DFT-r2SCAN predicts that Al incorporated on the Zn sublattice in tetragonal Au2ZnAt4 [P-42m] (substitution level 1/4) has a lattice constant a of 6.649 Å, a lattice constant c of 6.172 Å, a mean distance from the doped site to its 4 nearest neighbours of 2.696 Å and a change in volume per atom of 2.299 %.
DFT-r2SCAN gives C incorporated on the N sublattice (next to 3 Sc and 3 Y) in trigonal YSc4InN6 [P-3m1] (substitution level 1/18) a lattice constant a of 3.261 Å, a lattice constant c of 15.89 Å, a mean distance from the doped site to its 6 nearest neighbours of 2.356 Å and a change in volume per atom of 0.679 %.
DFT-r2SCAN predicts that cubic BaSrAl4 [F-43m] has a lattice constant a of 8.391 Å.
Experimentally, Ga2Se3 (Cc) has a = 6.661, b = 11.652, c = 6.649 Å (X-ray powder diffraction, on the paper's own axes). DFT-HSE06 predicts that monoclinic digallium triselenide has a lattice constant a of 6.735 Å, a lattice constant b of 11.85 Å, a lattice constant c of 6.698 Å, a density of 4.933 g/cm³, a mean distance to the nearest neighbour of 2.385 Å and a β of the conventional cell of 108.6 °.
DFT-r2SCAN predicts that Sn substituting for Ga (site 1 of 8) in Ga8P2As3Sb3 [Pm] (1 in 16) has a lattice constant a of 8.276 Å, a lattice constant b of 4.132 Å, a lattice constant c of 11.64 Å, a mean distance from the doped site to its 4 nearest neighbours of 2.687 Å and a change in volume per atom of 2.317 %.
DFT-r2SCAN predicts that trigonal Ba3LaTa2O9 [P-3m1] has a lattice constant a of 5.975 Å and a lattice constant c of 7.538 Å.
DFT-r2SCAN gives orthorhombic ScNiSi [Imma] a lattice constant a of 4.954 Å, a lattice constant b of 4.974 Å, a lattice constant c of 6.800 Å, a density of 5.221 g/cm³, a mean distance to the nearest neighbour of 2.568 Å and a mean distance from Si to its 6 nearest neighbours of 2.458 Å.
DFT-r2SCAN gives H incorporated on the O sublattice (5-fold site) in hexagonal Ca5Ir3O12 [P-62m] (substitution level 1/24) a lattice constant a of 9.301 Å, a lattice constant c of 3.207 Å, a mean distance from the doped site to its nearest neighbour of 1.685 Å and a change in volume per atom of -0.183 %.
DFT-HSE06 gives vanadium incorporated on the Sc sublattice (site 1 of 2) in rhombohedral Y3ScO6 [R-3] (substitution level 1/4) a lattice constant a of 9.424 Å, a lattice constant c of 10.83 Å, a mean distance from the doped site to its 6 nearest neighbours of 2.037 Å and a change in volume per atom of -1.054 %.
DFT-PBEsol predicts that monoclinic SiGe [C2/m] has a lattice constant a of 13.04 Å, a lattice constant b of 3.933 Å, a lattice constant c of 6.795 Å, a density of 3.901 g/cm³, a mean distance to the nearest neighbour of 2.382 Å and a β of the conventional cell of 100.1 °.
DFT-r2SCAN predicts that Mo incorporated on the Nb sublattice (site 3 of 4) in orthorhombic Ta3Nb5P8 [Amm2] (substitution level 1/10) has a lattice constant a of 3.333 Å, a lattice constant b of 6.649 Å, a lattice constant c of 22.79 Å, a mean distance from the doped site to its 6 nearest neighbours of 2.507 Å and a change in volume per atom of -0.735 %.
DFT-r2SCAN gives Nb substituting for V (6-fold site) in V7Ni6 [R-3m] (1 in 28) a lattice constant a of 4.655 Å, a lattice constant c of 24.96 Å, a mean distance from the doped site to its 6 nearest neighbours of 2.446 Å and a change in volume per atom of 0.916 %.
DFT-r2SCAN gives tetragonal Co3AgCu3 [I4mm] a lattice constant a of 2.601 Å and a lattice constant c of 25.02 Å.
DFT-r2SCAN gives Sb incorporated on the Te sublattice (site 4 of 4) in rhombohedral HgZn3Te4 [R3m] (substitution level 1/16) a lattice constant a of 4.380 Å, a lattice constant c of 43.49 Å, a mean distance from the doped site to its 4 nearest neighbours of 2.588 Å and a change in volume per atom of -0.376 %.
DFT-r2SCAN gives Rb2AgBiCl6 [I4/m] a lattice constant a of 7.408 Å and a lattice constant c of 11.00 Å.
Experiment gives SnO2 (Pbcn) a = 4.714, b = 5.727, c = 5.214 Å (powder, X-ray diffraction, on the paper's own axes). Experiment gives SnO2 (tetragonal, hexagonal or orthorhombic) a density of 6.95 g/cm³. DFT-HSE06 predicts that alpha-PbO2-type stannic oxide has a lattice constant a of 4.727 Å, a lattice constant b of 5.741 Å, a lattice constant c of 5.231 Å, a density of 7.051 g/cm³, a mean distance to the nearest neighbour of 2.032 Å and a mean distance from Sn to its 6 nearest neighbours of 2.066 Å.
DFT-PBEsol predicts that Sn incorporated on the Bi sublattice in tetragonal NaMnBi [P4/nmm] (substitution level 1/8) has a lattice constant a of 4.355 Å, a lattice constant c of 7.653 Å, a mean distance from the doped site to its 4 nearest neighbours of 2.708 Å and a change in volume per atom of -1.154 %.
DFT-r2SCAN gives Nb incorporated on the Ta sublattice in tetragonal TaVW4Mo2 [P-4m2] (substitution level 1/4) a lattice constant a of 4.462 Å, a lattice constant c of 6.313 Å, a mean distance from the doped site to its 8 nearest neighbours of 2.747 Å and a change in volume per atom of 0.002 %.
DFT-r2SCAN gives cubic InNiSb [F-43m] a lattice constant a of 6.218 Å, a density of 8.159 g/cm³, a mean distance to the nearest neighbour of 2.692 Å and a shortest distance between two atoms of 2.692 Å.
DFT-PBEsol predicts that Ga incorporated on the vanadium sublattice in monoclinic calcium metavanadate [C2/m] (substitution level 1/6) has a lattice constant a of 10.40 Å, a lattice constant b of 3.639 Å, a lattice constant c of 7.308 Å, a mean distance from the doped site to its 5 nearest neighbours of 1.892 Å and a change in volume per atom of 0.295 %.
DFT-r2SCAN predicts that P incorporated on the S sublattice (3-fold site) in monoclinic HfSnS2Se2 [C2] (substitution level 1/8) has a lattice constant a of 12.99 Å, a lattice constant b of 7.605 Å, a lattice constant c of 7.392 Å, a mean distance from the doped site to its 3 nearest neighbours of 2.546 Å and a change in volume per atom of 2.386 %.
DFT-r2SCAN predicts that Sn incorporated on the Al sublattice in tetragonal Ta4NiAl [P4/mcc] (substitution level 1/4) has a lattice constant a of 6.323 Å, a lattice constant c of 4.987 Å, a mean distance from the doped site to its 10 nearest neighbours of 2.778 Å and a change in volume per atom of 1.650 %.
DFT-r2SCAN gives Hf substituting for Ti (next to 12 Mo and 2 Ti) in Ti3Mo13 [Amm2] (1 in 6) a lattice constant a of 6.315 Å, a lattice constant b of 8.919 Å, a lattice constant c of 8.942 Å, a mean distance from the doped site to its 14 nearest neighbours of 2.948 Å and a change in volume per atom of 0.869 %.
DFT-r2SCAN gives Se incorporated on the Te sublattice in rhombohedral HgGaSbTe [R3m] (25% Se substitution) a lattice constant a of 4.425 Å, a lattice constant c of 22.12 Å, a mean distance from the doped site to its 4 nearest neighbours of 2.693 Å and a change in volume per atom of -2.113 %.
DFT-r2SCAN predicts that monoclinic La3BiO3 [C2/m] has a lattice constant a of 13.94 Å, a lattice constant b of 4.168 Å and a lattice constant c of 12.40 Å.
DFT-HSE06 predicts that monoclinic Cd8Se7Te [Pm] has a lattice constant a of 7.151 Å, a lattice constant b of 8.770 Å and a lattice constant c of 7.589 Å.
DFT-r2SCAN predicts that Cd incorporated on the In sublattice (next to 2 As and 2 N) in orthorhombic In2Al2NAs3 [Amm2] (12.5% Cd substitution) has a lattice constant a of 3.987 Å, a lattice constant b of 7.812 Å, a lattice constant c of 11.16 Å, a mean distance from the doped site to its 4 nearest neighbours of 2.599 Å and a change in volume per atom of -0.151 %.
DFT-r2SCAN gives W incorporated on the Ca sublattice in monoclinic CaGa4O7 [C2/c] (substitution level 1/4) a lattice constant a of 12.84 Å, a lattice constant b of 9.178 Å, a lattice constant c of 5.596 Å, a mean distance from the doped site to its 5 nearest neighbours of 2.138 Å and a change in volume per atom of -1.368 %.
DFT-r2SCAN predicts that Cu substituting for Ni in NbNi3Se4 [P-43m] (1 in 12) has a lattice constant a of 5.529 Å, a mean distance from the doped site to its 4 nearest neighbours of 2.472 Å and a change in volume per atom of 0.598 %.
r²SCAN+D3(BJ) predicts that trigonal InSiTe3 [P-31m] has a lattice constant a of 7.083 Å and a lattice constant c of 7.219 Å.
DFT-PBEsol predicts that a thin (110)-oriented layer of MgNi2Ga (~8 Å thick) has a lattice constant a of 4.129 Å, a lattice constant b of 5.991 Å, a mean distance to the nearest neighbour of 2.456 Å and a height between the outermost atoms of 6.612 Å.
DFT-r2SCAN gives Os incorporated on the Fe sublattice (site 2 of 2) in orthorhombic iron disilicide (substitution level 1/8) a lattice constant a of 9.857 Å, a lattice constant b of 7.766 Å, a lattice constant c of 7.820 Å, a mean distance from the doped site to its 8 nearest neighbours of 2.440 Å and a change in volume per atom of 2.087 %.